Within r²SCAN+rVV10, TaWSe4 [P-6m2] is found to have a density of states within about 0.4 eV of the Fermi level of 0.347 states/eV per atom.
Within PBE+D3(BJ), Sb2SeSTe [P2/m, monoclinic] is found to have a volume of 27.1 Å³ per atom.
Within r2SCAN, sulfur-site phosphorus in a sheet of InS (dopant: P, 25%) (remark: doubtful) is found to have an ionization potential of 6.07 eV.
Within PBEsol+D3, a (010)-oriented GeSi2C2Sn surface [Cm, monoclinic] (6.9 Å slab) is found to have an ionization potential of 4.82 eV.
a (100)-oriented AlSc5N6 surface [C2/m, monoclinic] (13.4 Å slab) was studied in LDA, where its electron affinity equals 3.72 eV.
InGa3P2Sb2 [Fmm2] was studied in vdW-DF2 (remark: doubtful: it includes the strain energy of another functional's geometry), where its energy of mixing from Ga2PSb and In2PSb in the P-4m2 structure equals 10.07 meV/atom.
Within PBE, aluminum-site tin in Al2Li3 [R-3m, rhombohedral] (+1% equibiaxial strain in (0001) ∥ cubic {111}, replacing 1 in every 14) (remark: doubtful: it includes the strain energy of another functional's geometry) is found to have a substitution energy of -0.44 eV.
a (10-10)-oriented hexagonal CdTe surface (8.1 Å slab) was studied in PW91, where its calculated smallest direct gap equals 1.500 eV. Experiment gives CdTe (P63mc) a band gap of 1.47 eV (film, UV-Vis absorption).
ordered ZnSe0.5Te0.5 [P3m1, trigonal] was studied in PBE+D3(BJ) (remark: doubtful: it includes the strain energy of another functional's geometry), where its energy of formation equals -0.47 eV per atom.
Within LDA, a neutral O vacancy (site 3 of 4) in SnGe2SiO8 [P2] (24-atom cell, from the pure elements) is found to have a defect formation energy of 3.99 eV.
A sheet of TiSSe [P3m1, trigonal] (layer count 3) was studied in r²SCAN+D3(BJ), where its density of states within about 0.2 eV of the Fermi level equals 0.133 states/eV per atom.
Within PBEsol, a (11-20)-oriented GaInS3 surface [R3c, rhombohedral] (12.7 Å slab) is found to have a calculated band gap of 1.41 eV. Measurements on bulk GaInS3 (P61) find a band gap of 2.73 eV (imaging spectroscopic ellipsometry).